Simulation summary

DFT-PBEsol gives Ir incorporated on the Ru sublattice in intermetallic RuNiCu [P3m1, trigonal] (1 in 9) a density of states within about 0.4 eV of the Fermi level of 1.194 states/eV per atom.
HSE03 predicts that vanadium incorporated on the W sublattice in intermetallic W3Ru [Pm-3n, cubic] (1 in 24) has a density of states within about 0.4 eV of the Fermi level of 0.804 states/eV per atom.
AM05 gives intermetallic TaRhNi4 [F-43m, cubic] a density of states within about 0.4 eV of the Fermi level of 1.181 states/eV per atom.
DFT-HSE06 predicts that Ge2Si5C [Cm] has a density of states within about 0.4 eV of the Fermi level of 0.022 states/eV per atom.
r2SCAN+SOC gives Hg incorporated on the Al sublattice in β-Mn-type Mo3Al2C (1 in 8) a density of states within about 0.4 eV of the Fermi level of 0.595 states/eV per atom.
HISS gives intermetallic Ag4Zn3 [I4/mmm, tetragonal] (remark: doubtful) a density of states within about 0.4 eV of the Fermi level of 0.244 states/eV per atom.
SG4 predicts that CaIr2SiGe [P4/nmm, tetragonal] has a density of states within about 0.4 eV of the Fermi level of 0.438 states/eV per atom.
In experiments on LuFe2 (Fd-3m), the ordered moment is 1.69 μB (polycrystal, for Fe, 4.2 K, 57Fe spin-echo NMR). HSE12s predicts that LuFe2 [P63/mmc] has a density of states within about 0.4 eV of the Fermi level of 0.756 states/eV per atom, a spin polarisation near the Fermi level of -65.95 % and a largest spin moment on one atom of 2.953 μB.
r2SCAN+rVV10 predicts that rhombohedral Sb [R-3m] has a density of states within about 0.4 eV of the Fermi level of 0.184 states/eV per atom.
r2SCAN+SOC gives Ca3AuSn3Ge2 (calcium gold tin germanide) [P31m, trigonal] a density of states within about 0.4 eV of the Fermi level of 0.377 states/eV per atom.
optPBE-vdW gives Nb incorporated on the Pd sublattice in kotulskite (PdTe) (1 in 16) a density of states within about 0.4 eV of the Fermi level of 0.592 states/eV per atom.
r2SCAN+D3(BJ)-ATM gives Sc3RuGa3Ge2 (scandium ruthenium gallium germanide) [P31m, trigonal] a density of states within about 0.4 eV of the Fermi level of 0.267 states/eV per atom.